Computed values

Ba2V4Te3O18 (C2/c) by DFT (PBEsol) → E_form -2.2 eV per atom
CrB-type YSi (Cmcm, no. 63) by HSEsol → E_form -1.0 eV per atom; vs experiment: formation enthalpy = -135 kJ/mol (298 K)
Zr5Pb3 (P63/mcm) by DFT (PBE) → E_form -0.3 eV per atom; vs experiment: formation enthalpy = -404.8 kJ/mol (high-temperature direct synthesis calorimetry)
monoclinic Li2MoO3(TeO3) (P21/c, no. 14) by r2SCAN+D4 → E_form -2.0 eV per atom
monoclinic Pb7O4(BO3)Br3 (C2/c, no. 15) by r2SCANh → E_form -1.5 eV per atom
monoclinic Ba(N3)2 (P21/m, no. 11) by DFT (r2SCAN) → E_form -0.2 eV per atom; vs experiment: formation enthalpy = -22.3 kJ/mol (monoclinic, 298 K)
trigonal Mg3Sb2 (P-3m1, no. 164) by AM05 → E_form -0.3 eV per atom; vs experiment: formation enthalpy = -0.59 eV/atom
gamma'-MoC (P63/mmc) by DFT-LDA → E_form 0.0 eV per atom; vs experiment: MoC (phase not stated): formation enthalpy = -28.5 kJ/mol (298.15 K)